First-principles data

## tetragonal BaFe2As2 [I4/mmm], uniaxial [001] strain of +1.6%
DFT-PBE results
cell volume per atom: 20.3 Å3/atom
expt.: unstrained BaFe2As2 (I4/mmm): volume = 20.43 Å³/atom (293 K, diffraction)

## monoclinic Cu2PtO2 [C2/c]
DFT-PBEsol results
mass per unit volume: 9.677 g cm⁻³
avg. NN distance rNN: 1.854 Å
cell parameter a: 6.254 Å
b lattice parameter: 8.505 Å
lattice parameter c: 5.438 Å
interaxial angle β in the conventional cell: 122.8 deg